Simulation summary

compound; space group; theory; result; lab value
AgI; P-6m2; HSE; calculated lowest direct bandgap 2.04 eV; AgI (P63mc): band gap 2.8 eV
Rb4K6Tl5Cl15; C2/m, #12; r²SCAN; "calculated lowest direct bandgap 4.31 eV; bandgap calculated with spin–orbit coupling (SOC) 3.60 eV"; -
Pb3SI3Br; P2_1/m, #11; HSE06+D3; "calculated lowest direct bandgap 2.67 eV; density 6.95 g cm⁻³; ΔE vs. competing phases -4 meV per atom"; -
MgHCl; P4/nmm, #129; HSE; calculated lowest direct bandgap 3.57 eV; -
Pb2TeO5; C2/c, #15; HSE; "calculated lowest direct bandgap 3.75 eV; bandgap calculated with spin–orbit coupling (SOC) 3.31 eV; density 8.64 g cm⁻³; ΔE vs. competing phases -25 meV per atom"; density 8.806 g/cm³ (ottoite, calculated from X-ray cell)
HgCr2O4; Fd-3m; HSE; "calculated lowest direct bandgap 3.13 eV; density 7.52 g cm⁻³"; density 7540 kg/m³ (cubic F)
LiCa3NbN4; P-1, #2; r²SCANh; "calculated lowest direct bandgap 3.27 eV; density 3.36 g cm⁻³"; -
ScNb3O6; Cm, #8; r²SCAN; calculated lowest direct bandgap 0.63 eV; -
NaCuO; Cmme, #67; HSE; "calculated lowest direct bandgap 2.59 eV; density 4.11 g cm⁻³; ΔE vs. competing phases 69 meV per atom"; -
ScOCl; P4/nmm; r²SCAN+D4; calculated lowest direct bandgap 4.60 eV; -
TlYSe2; P6_3/mmc, #194; HSE; "calculated lowest direct bandgap 2.84 eV; bandgap calculated with spin–orbit coupling (SOC) 1.53 eV"; -
tellurium dioxide (TeO2); P6_2, #171; HSE; "calculated lowest direct bandgap 4.44 eV; bandgap calculated with spin–orbit coupling (SOC) 3.67 eV; density 4.87 g cm⁻³; ΔE vs. competing phases 93 meV per atom"; "TeO2 (P41212): density 5.89 g/cm³ (288 to 298 K); TeO2 (alpha-TeO2 (paratellurite), P41212): smallest direct gap 3.79 eV (powder, diffuse reflectance spectroscopy); TeO2 (amorphous): optical gap 3.79 eV (bulk glass)"